{"compound": "nickel disilicide (310)", "space_group": "Fm3̄m, cubic", "method": "RPBE//rev-vdW-DF2", "remark": "not checked against measurements", "work function [eV]": 4.64, "measured": "NiSi2 (Fm-3m): work function = 5.03 eV"}
{"compound": "dinickel silicide (101)", "space_group": "Pnma, orthorhombic", "system": "outer planes as cut: Si/Ni/Ni/Si at depths of 0.0/0.3/1.1/1.4 Å, axes: 5.0 × 3.7 × 7.0 Å", "method": "r2SCAN+rVV10//rev-vdW-DF2", "remark": "not checked against measurements", "work function [eV]": 4.55, "measured": "Ni2Si (Pnma): work function = 4.9 eV"}
{"compound": "zirconium disilicide (131)", "space_group": "Cmcm, orthorhombic", "system": "outer planes as cut: Si/Zr/Si2/ZrSi at depths of 0.0/0.1/0.2/0.4 Å, axes: 3.7 × 14.8 × 3.7 Å", "method": "optB88-vdW//rev-vdW-DF2", "remark": "not checked against measurements", "work function [eV]": 4.45, "measured": "ZrSi2 (Cmcm): work function = 3.95 eV"}
{"compound": "CuAl", "space_group": "C2/m", "system": "(100) surface, outer planes as cut: Al/Cu/AlCu/Cu at depths of 0.0/0.1/1.2/2.3 Å, axes: 12.1 × 4.1 × 6.9 Å", "method": "rev-vdW-DF2", "remark": "not checked against measurements", "work function [eV]": 4.30}
{"compound": "ruthenium aluminide", "space_group": "Pm3̄m, cubic", "system": "(100) surface, terminated by aluminum atoms,, unreconstructed", "method": "LDA on rescaled PBEsol geometries", "remark": "not checked against measurements", "work function [eV]": 3.34}
{"compound": "Ni-substituted Cu(100) with 25% Ni in the first atomic layer", "method": "r2SCAN+rVV10", "remark": "the added element's arrangement is assumed", "work function [eV]": 4.73}
{"compound": "hafnium monosilicide (001)", "space_group": "Pnma, orthorhombic", "system": "outer planes as cut: Hf/Si/Si/Hf at depths of 0.0/0.1/1.2/1.3 Å, axes: 6.9 × 3.8 × 5.2 Å", "method": "RPBE//rev-vdW-DF2", "remark": "not checked against measurements", "work function [eV]": 3.68}
{"compound": "iridium monosilicide (110)", "space_group": "Pnma, orthorhombic", "system": "outer planes as cut: Si/Si/Ir2/Si at depths of 0.0/0.4/0.9/1.4 Å, axes: 5.6 × 3.3 × 6.3 Å", "method": "optB88-vdW//rev-vdW-DF2", "remark": "not checked against measurements", "work function [eV]": 4.84, "measured": "IrSi (Pnma): work function = 5.08 eV (photoemission in UHV)"}
{"compound": "diplatinum silicide (100)", "space_group": "I4/mmm, tetragonal", "system": "axes: 4.0 × 4.0 × 6.0 Å", "method": "r2SCAN+rVV10//rev-vdW-DF2", "remark": "not checked against measurements", "work function [eV]": 5.33, "measured": "Pt2Si (I4/mmm): work function = 5.6 eV"}
{"compound": "titanium monosilicide (201)", "space_group": "Pnma, orthorhombic", "system": "outer planes as cut: TiSi/Si/Si/TiSi at depths of 0.0/0.6/0.9/1.5 Å, axes: 6.5 × 3.6 × 5.0 Å", "method": "optB88-vdW//rev-vdW-DF2", "remark": "not checked against measurements", "work function [eV]": 4.23}
{"compound": "Ta(110) under 3% of biaxial compression", "method": "r2SCAN+rVV10", "work function [eV]": 5.13}
{"compound": "Al-substituted Ru(0001) with 25% Al in the first atomic layer", "method": "r2SCAN+rVV10", "remark": "the slab's magnetism may be an artefact; the added element's arrangement is assumed", "work function [eV]": 4.95}
{"compound": "IrAl", "space_group": "Pm-3m", "system": "(210) surface, outer planes as cut: Al/Ir/Al/Ir at depths of 0.0/0.7/1.3/2.0 Å", "method": "RPBE//rev-vdW-DF2", "remark": "not checked against measurements", "work function [eV]": 4.01}
{"compound": "tungsten disilicide (001)", "space_group": "I4/mmm, tetragonal", "system": "outer planes as cut: Si/W/Si/Si at depths of 0.0/1.3/2.6/3.9 Å, axes: 3.2 × 3.2 × 7.9 Å", "method": "r2SCAN+rVV10//rev-vdW-DF2", "remark": "not checked against measurements", "work function [eV]": 4.68, "measured": "WSi2 (I4/mmm): work function = 4.62 eV"}
{"compound": "vanadium trialuminide (211)", "space_group": "I4/mmm, tetragonal", "system": "outer planes as cut: Al/V/Al/Al at depths of 0.0/0.4/0.8/1.2 Å, axes: 3.8 × 3.8 × 8.3 Å", "method": "rev-vdW-DF2", "remark": "not checked against measurements", "work function [eV]": 4.18}
{"compound": "CuAl2", "space_group": "I4/mcm", "system": "(301) surface, outer planes as cut: Cu/Al/Al/Cu at depths of 0.0/0.4/0.5/0.9 Å, axes: 6.0 × 6.0 × 4.9 Å", "method": "RPBE//rev-vdW-DF2", "remark": "not checked against measurements", "work function [eV]": 4.01}